First-principles data

HfZnBi (I4/mmm) by PBEsol → cell volume per atom 21.7 Å3/atom
C$_8$H$_4$N$_2$Se$_2$ (P2$_1$/c), at 0.5 GPa by rVV10 → cell volume per atom 11.9 Å3/atom
RaSrSTe (P2/m), Pm order with 67% unlike pairs by PBEsol → cell volume per atom 35.9 Å3/atom
B20 MnSi (P2$_1$3) by SevenNet-0 (machine-learned potential) → cell volume per atom 11.6 Å3/atom; vs experiment: volume = 11.82 Å³/atom (diffraction)